Simulation summary

LiLa4AuO8 (Cmmm), +4.5% uniaxial strain along [001]; PBEsol; strain energy: 20.99 meV per atom; uniaxial stress σ (positive in tension): 10.37 GPa
WSiC2 (P6_3mc); r2SCAN+rVV10+SOC; formation energy: 0.26 eV atom⁻¹
ZrTiO4 (I-4m2), +1% biaxial strain in the (001) plane; HSE06; computed smallest valence-to-conduction band gap at the same k-point: 4.095 eV [lab value: unstrained ZrTiO4 (alloy, Pbcn): band gap = 3.65 eV (diffuse reflectance at room temperature)]
AsSb3Se3Te3 (Cm), at 2 GPa; PBE+D3(BJ); longest As–neighbour distance in the first coordination sphere: 2.681 Å; (V − V0)/V0: -6.025 %
ordered Ba0.5Sr0.5NbO3 (Fm-3m), -0.75% biaxial strain in the (001) plane; PBE; DOS within ~0.2 eV of EF: 0.246 states/eV per atom; strain energy: 1.990 meV per atom; half-trace of the in-plane stress tensor (compression negative): -2.942 GPa
bismuth orthoniobate (Cmmm); vdW-DF-cx; formation energy: -2.10 eV atom⁻¹
ordered W0.5Mo0.5O2 (P-6m2); HSEsol; computed smallest valence-to-conduction band gap at the same k-point: 2.082 eV
HfGe2SiO8 (Pmmm), on the lattice of HfSn2SiO8; PBEsol; directionally averaged hole effective mass (harmonic mean): 1.913 m0
ordered Cd0.75Zn0.25F2 (Cmmm); PBE; effective mass of electrons: 0.43 m0
t-hafnium(IV) oxide, +1.5% biaxial strain in the (001) plane; PBEsol; volume per atom: 11.1 Å^3/atom [lab value: unstrained HfO2 (P21/c): volume = 11.53 Å³/atom (diffraction)]
Nb5CN4 (R-3m), at 3 GPa; revTPSS; DOS within ~0.2 eV of EF: 0.409 states/eV per atom
YSc2InN4 (C2/m); LDA; formation energy: -1.88 eV atom⁻¹